Simulation summary

Within DFT-PBEsol, the (001) surface of ScAgTe2 (space group P-421m) (13.7 Å film) is found to have an E_surf of 0.3 J/m².
BaCu₂GeS₄ (space group No. 152) was studied in DD-RSH-CAM, where its calculated largest eigenvalue gap in the neighborhood of the Fermi level equals 3.033 eV and its calculated ε(lowest unoccupied) − ε(highest occupied) equals 3.033 eV. Measurements on BaCu2GeS4 (P3121) find a band gap of 2.47 eV (powder).
Within r²SCAN+D3(BJ), ordered PtSe₁.₄S₀.₂Te₀.₄ (space group No. 2) (small pair separation) is found to have a density of states within about 0.4 eV of the Fermi energy of 0.238 states/eV per atom and an energy change ΔE on forming the pair from isolated defects of -0.015 eV.
Within PET-OMat-S (machine-learned potential), SrVZnF₆ (space group No. 149) is found to have a lowest optical phonon frequency at Γ (imaginary shown as negative) of 102.7 cm^-1.
A neutral native Se interstitial in CdZn₅SeTe₅ (space group No. 8) (periodic cell with 36 atoms) was studied in DFT-PBEsol, where its largest displacement magnitude among host-lattice atoms equals 1.221 Å.
Within DFT-HSE06, Sc4Pt2Zn (space group R-3m) is found to have a density of states within about 0.4 eV of the Fermi energy of 0.523 states/eV per atom.
Within DFT-r2SCAN, LaScC (space group No. 59) is found to have a density of states within about 0.4 eV of the Fermi energy of 0.815 states/eV per atom.
Within DFT-HSE06, Ti3MoRh2 (space group P-3m1) is found to have a density of states within about 0.4 eV of the Fermi energy of 0.303 states/eV per atom.
Within DFT (LDA), substitutional C on the O site (site 3 of 3) in thortveitite-type indium disilicate (substitution level 1/28) is found to have a calculated ε(lowest unoccupied) − ε(highest occupied) of 0.425 eV.
Within GAM, the (010) surface plane of Zr₄Co (space group No. 72) (12.6-Å-thick slab) (remark: doubtful: it includes the strain energy of another functional's geometry) is found to have an E_surf of 2.1 J/m².
Ca3Pd2Ag (space group P4/mmm) was studied in HISS, where its density of states within about 0.4 eV of the Fermi energy equals 0.321 states/eV per atom.
Within DFT-PBEsol, ordered ZnSiAs₀.₅P₁.₅ (space group No. 5) is found to have a volume of 19 Å³/atom.
Ru₄IrRhCo₈ (space group No. 6) was studied in SevenNet-0 (machine-learned potential), where its formation energy per atom equals 0.1 eV/atom.
Within DFT-PBEsol, La substituting for Ba in Ba2ZnReO6 (space group Fm-3m) (1 in 8) (remark: doubtful: the moment doesn't fit the electron count, so bands are partly filled on this k-mesh) is found to have a net spin magnetization integrated over the cell of 4.81 μ_B and a largest atomic spin magnetic moment of 0.586 μ_B.
Al substituting for Ge (next to 6 Fe and 3 Mn) in MnFeGe (space group P31m) (1 in 9) was studied in r²SCAN+rVV10, where its density of states within about 0.4 eV of the Fermi energy equals 0.557 states/eV per atom, its spin polarization P close to the Fermi level equals -62.00 %, its net spin magnetization integrated over the cell equals 47.92 μ_B and its largest atomic spin magnetic moment equals 3.442 μ_B.
VS₂H (space group No. 160) was studied in HSE06+D3(BJ), where its energy at which optical absorption first reaches 10 per micrometre equals 2.792 eV, its reflectance at 589 nm equals 35.61 %, its index of refraction n for 589 nm light equals 3.959, its optical extinction coefficient at a wavelength of 589 nm equals 0.000, its index of refraction n for 193 nm light equals 1.779 and its optical extinction coefficient at a wavelength of 193 nm equals 2.498.
Within DFT-r2SCAN, TaNbW2 (space group P4/mmm) is found to have a density of states within about 0.4 eV of the Fermi energy of 0.741 states/eV per atom.
The (110) surface plane of barium hexaboride (BaB₆) (space group No. 221) (15.0-Å-thick slab) was studied in DFT-r2SCAN, where its work function φ equals 4.6 eV. In the lab, BaB6 (Pm-3m) shows a work function of 3.45 eV (thermionic emission).
Within PET-OMat-S (machine-learned potential), the (001) surface plane of Sc₃Hf₄Zr₄ (space group No. 71) (17.4-Å-thick slab) is found to have an E_surf of 1.7 J/m².
La substituting for Ti (15-fold site) in Ti5Ge3 (space group P63/mcm) (1 in 20) was studied in DFT-PBEsol, where its density of states within about 0.4 eV of the Fermi energy equals 0.785 states/eV per atom.
Within DFT-PBEsol, Ca₃TaN₃ (space group No. 63) (remark: without LO-TO splitting) is found to have an ω_max(Γ) of 795 cm^-1.
The (100) surface plane of CaFeO₂Cl (space group No. 12) (4.7-Å-thick slab) was studied in HSE03 (remark: not the ground state; doubtful: the run may have ended in a false, metastable or unconverged electronic or spin state), where its calculated energy gap equals 0.0 eV.
The (010) surface plane of YBiO₄ (space group No. 15) (16.6-Å-thick slab) was studied in vdW-DF3-opt2 (remark: doubtful: it includes the strain energy of another functional's geometry), where its E_surf equals 1.5 J/m².
Within DFT-PBEsol, Hf₂Ta₂C₃ (space group No. 12) is found to have a bulk modulus B_0 of 233 GPa.